{"formula": "Nb3W", "sg": "P4/mmm", "xc": "PBEsol", "resistivity at 300 K [μΩ cm]": 10.8}
{"formula": "fcc Ca", "sg": "Fm-3m", "xc": "PBEsol", "resistivity at 300 K [μΩ cm]": 9.6, "experimental value": "resistivity = 3.45 μΩ cm (given as electrical conductivity)"}
{"formula": "AlB2-type NbB2", "sg": "P6/mmm", "case": "at a pressure of 2 GPa", "xc": "PBEsol", "resistivity at 300 K [μΩ cm]": 8.3, "experimental value": "NbB2 (C32, hexagonal, P6/mmm) at ambient pressure: resistivity = 12 μΩ cm"}
{"formula": "Ni2YB2C", "sg": "I4/mmm", "case": "ε_biax = -3% in the (001) plane", "xc": "PBEsol", "resistivity at 300 K [μΩ cm]": 31.5, "experimental value": "unstrained Ni2YB2C (I4/mmm): resistivity = 50 μΩ cm (polycrystal, 300 K, four-probe)"}
{"formula": "B1 TaC", "case": "ε_biax = +0.5% in the (001) plane", "xc": "PBEsol", "resistivity at 300 K [μΩ cm]": 15.8, "experimental value": "unstrained TaC (cubic (A1), Fm-3m): resistivity = 25 μΩ cm"}
{"formula": "RuCu", "sg": "P-6m2", "xc": "r2SCAN", "resistivity at 300 K [μΩ cm]": 16.0}
{"formula": "NiAs-type PdSb", "case": "ε_biax = +1% in the (0001) plane", "xc": "PBEsol", "resistivity at 300 K [μΩ cm]": 15.4}
{"formula": "Ru3Cu", "sg": "P-6m2", "xc": "PBEsol", "resistivity at 300 K [μΩ cm]": 9.6}
{"formula": "hexagonal close-packed Y", "case": "(0001) plane strained biaxially by +1.5%, remaining dimensions unchanged", "xc": "PBEsol", "resistivity at 300 K [μΩ cm]": 46.7, "experimental value": "unstrained Y (P63/mmc): resistivity = 57 μΩ cm (298 K)"}
{"formula": "α-Sc", "xc": "PBEsol", "resistivity at 300 K [μΩ cm]": 41.5, "experimental value": "resistivity = 61 μΩ cm (hexagonal close packed, 293 K)"}
{"formula": "A15 Mo3Os", "sg": "Pm-3n", "xc": "PBEsol", "remark": "doubtful", "resistivity at 300 K [μΩ cm]": 60.0}
{"formula": "B2 GaRu", "xc": "r2SCAN", "resistivity at 300 K [μΩ cm]": 10.6}